1. Bi3GaO in #221: PBEsol (remark: without LO-TO splitting) highest Γ-point phonon frequency 145 cm⁻¹
2. AuLi4 in #139: PBEsol (remark: without LO-TO splitting) highest Γ-point phonon frequency 415 cm⁻¹
3. Fr2CsCuF6 in #225, lattice fixed to that of Fr2CsAgF6: r²SCAN (remark: without LO-TO splitting) highest Γ-point phonon frequency 462 cm⁻¹
4. Hg3SSe2 in #156, -1.6% axial strain in the [11-20] direction: r²SCAN (remark: without LO-TO splitting) highest Γ-point phonon frequency 266 cm⁻¹
5. TiMo3C2P2 in P3m1: PBEsol (remark: without LO-TO splitting) highest Γ-point phonon frequency 636 cm⁻¹
6. InAlPSb in #25, pressurized to 0.5 GPa: r²SCAN (remark: without LO-TO splitting) highest Γ-point phonon frequency 370 cm⁻¹
7. Ru2Si3 in #194: HSE06 (remark: without LO-TO splitting) highest Γ-point phonon frequency 401 cm⁻¹
8. CN in #58: PET-OMat-S (machine-learned potential) (remark: without LO-TO splitting) highest Γ-point phonon frequency 1326 cm⁻¹ [experiment: CN (Pbca): highest zone-centre phonon 2340 cm⁻¹ (20 K, Raman spectroscopy)]